When lanthanum gallate in No. 140 is calculated with LDA (remark: doubtful: it includes the strain energy of another functional's geometry), the total energy with respect to the R-3c structure is 3.29 meV atom⁻¹.

When Mg2SnGeO6 in No. 146 (+1.6% axial strain along [1-100] at fixed cross-section) is calculated with rigid-ion Morse (force field), the strain energy is 2.717 meV atom⁻¹ and the σ_uniaxial (tensile > 0) is 4.991 GPa.

When Ti3C2Si in P63/mmc (+1.6% biaxial strain in the (0001) plane) is calculated with PBE, the volume per atom is 12.4 Å³/atom. As measured, unstrained Ti3C2Si (P63/mmc) has a volume of 11.96 Å³/atom (diffraction).

We ran SCAN on Ga3AlAs4 in No. 6 (strained +1.5% in shear between [001] and [100]) and found that its computed E_gap is 0.66 eV. Measurements on Ga0.75Al0.25As (alloy, F-43m) find a band gap of 1.81 eV (film, 300 K, direct, reflectivity).

We ran PET-MAD-S 1.6 (machine-learned potential) on In2AlNP2 in No. 156 (at 4.5 gigapascals) and found that its volume per atom is 19.4 Å³/atom.

We ran WC on ZrTi3Si4 in No. 6 and found that its computed E_gap is 0.00 eV.

We ran PET-OMAD-S (machine-learned potential) on 6H-silicon carbide (+1.6% biaxial strain parallel to (0001)) and found that its strain energy is 9.083 meV atom⁻¹ and its mean in-plane normal stress in the tension-positive convention is 8.543 GPa.

When V6As3P in Cmc21 is calculated with PBE, the maximum local spin moment is 0.000 μ_B.

When Co5Al2Cu in P3m1 is calculated with PBE, the net magnetic moment μ is 0.82 μB/atom.

We ran LAK on Fe2PdPt3Ni2 in No. 47 (remark: doubtful: it includes the strain energy of another functional's geometry) and found that its E_form is -0.25 eV per atom.

We ran LDA on VTaCSi in R3m (+2% uniaxial strain along [0001]) and found that its volume per atom is 12.5 Å³/atom.

When Zr3Fe4Sb2 in P-62m (+4.5% uniaxial strain along [11-20]) is calculated with PBEsol, the strain energy is 14.98 meV atom⁻¹ and the σ_uniaxial (tensile > 0) is 6.442 GPa.